Simulation summary

## intermetallic NbCoCu [Imma], -0.8% biaxial strain in the (001) plane
PBEsol results
density of states within about 0.2 eV of the Fermi level: 1.276 states/eV per atom
spin polarisation near the Fermi level: 4.27 %
largest spin moment on one atom: 0.164 μB
energy relative to the unstrained cell: 1.679 meV/atom
mean in-plane stress, positive in tension: -2.595 GPa

## ReSSe, 2D sheet
r²SCAN results
density of states within about 0.2 eV of the Fermi level: 0.703 states/eV per atom

## face-centered cubic cobalt
LAK results
density of states within about 0.2 eV of the Fermi level: 0.625 states/eV per atom
mean Fermi velocity: 5.365 10⁵ m/s
spin polarisation near the Fermi level: -60.95 %
shear modulus (Hill average): 93.31 GPa
Young's modulus (Hill average): 239.5 GPa
elastic constant C11: 241.3 GPa
measured: Young's modulus 199.7 GPa (β (fcc), 298 K), C11 225 GPa (298 K); Co (P63/mmc): shear modulus 76.5 GPa

## calcium nickel germanide (CaNi2Ge2) [I4/mmm]
PBE results
density of states within about 0.2 eV of the Fermi level: 0.614 states/eV per atom

## fcc ruthenium metal
RPBE results
density of states within about 0.2 eV of the Fermi level: 1.116 states/eV per atom
mean Fermi velocity: 6.662 10⁵ m/s

## CeYAl4 [F-43m]
r²SCAN results
remark: doubtful
density of states within about 0.2 eV of the Fermi level: 1.107 states/eV per atom

## A15 V3Si [Pm-3n], at 8 GPa
LAK results
density of states within about 0.2 eV of the Fermi level: 1.372 states/eV per atom

## LiHfZr2 [Pmm2], +1.5% uniaxial strain along [001], other dimensions held
PW91 results
density of states within about 0.2 eV of the Fermi level: 1.241 states/eV per atom
mean Fermi velocity: 2.455 10⁵ m/s

## Fe2Pt3PdNi2 [Pmm2]
r²SCAN results
density of states within about 0.2 eV of the Fermi level: 0.610 states/eV per atom
spin polarisation near the Fermi level: -45.61 %
largest spin moment on one atom: 3.404 μB

## BCV [P-6m2], +2.4% biaxial strain in the (11-20) plane
r²SCAN results
density of states within about 0.2 eV of the Fermi level: 0.554 states/eV per atom
mean Fermi velocity: 4.054 10⁵ m/s

## CSiSn2 [R3m]
LAK results
density of states within about 0.2 eV of the Fermi level: 0.401 states/eV per atom
mean Fermi velocity: 7.446 10⁵ m/s

## AsRu2Si [Fm-3m]
r²SCAN results
remark: doubtful
density of states within about 0.2 eV of the Fermi level: 0.562 states/eV per atom
mean Fermi velocity: 5.022 10⁵ m/s